Simulation summary

Ti5Se8 (C2/m) by GFN1-xTB (tight binding) (remark: doubtful: it relaxed to a cell whose proportions differ from the given one's by over 8%) => N(E) within ~0.4 eV of EF 2.515 states/eV per atom
orthorhombic WMo2Ge4Si2 (Fmm2, orthorhombic), C_Ge (next to 4 Ge, 2 Mo, 1 Si and 3 W), 8.33% C by HSE06 => N(E) within ~0.4 eV of EF 0.138 states/eV per atom
hexagonal MnCo3 (P-6m2, hexagonal) by PBEsol (remark: doubtful) => N(E) within ~0.4 eV of EF 1.314 states/eV per atom, degree of spin polarisation around EF -0.73 %, largest atomic spin magnetic moment 1.478 Bohr magnetons; vs observed: Co0.75Mn0.25 (alloy, Fm-3m): ordered moment 0.6 μB (for Co, average moment)
trigonal Ag2CuAl9 (P-3, trigonal), Ag_i^{0}, 36-atom cell by HSE12s => N(E) within ~0.4 eV of EF 0.293 states/eV per atom